Q: What does SevenNet-l3i5 (machine-learned potential) give for LuBiO4 (C2/c)?
A: The shear modulus (Hill average) is 50.50 GPa, the Young's modulus (Hill average) is 132.0 GPa, the Poisson's ratio (Hill average) is 0.307, the longitudinal speed of sound in a polycrystal is 4.364 km/s, the transverse speed of sound in a polycrystal is 2.303 km/s and the elastic Debye temperature is 325.8 K.

Q: What does GGA-PBEsol give for Y2FeAg (P4/mmm)?
A: The density of states within about 0.4 eV of the Fermi level is 0.750 states/eV per atom and the largest spin moment on one atom is 0.000 μB.

Task: estimate the r²SCAN result for TlRbLi2TeSe (P4mm) (superlattice, 1/1 stacking) (remark: doubtful).
Answer: hole mass (harmonic mean over directions) 0.563 m_e

Q: What does GGA-PBEsol give for HfTiFe8Zn2 (P-4m2) (2 + 2 superlattice) (remark: doubtful)?
A: The density is 9.103 g/cm³, the mean distance to the nearest neighbour is 2.455 Å, the lattice constant a is 4.698 Å, the lattice constant c is 13.29 Å, the mean distance from Ti to its 16 nearest neighbours is 2.771 Å and the mean distance from Hf to its 16 nearest neighbours is 2.802 Å.

Q: What does r²SCAN+D3(BJ) give for SiGeS2Se2 (C2/m) (superlattice, 1/1 stacking)?
A: The hole mass (harmonic mean over directions) is 1.437 m_e.

Q: What does PET-OMat-S (machine-learned potential) give for InGa3PNAs2 (Pm) (superlattice, 2/2 stacking)?
A: The volume is 20.8 Å³/atom.

Q: What does PBEsol+DMFT give for Fe3CoAl4 (P4/mmm)?
A: The calculated band gap is 0.00 eV.

Task: estimate the r²SCAN result for InSb (P4/nmm) (remark: doubtful: it relaxed to a cell whose proportions differ from the given one's by over 8%).
Answer: volume 30.1 Å³/atom
Measurements on InSb (F-43m) find a volume of 33.98 Å³/atom (diffraction).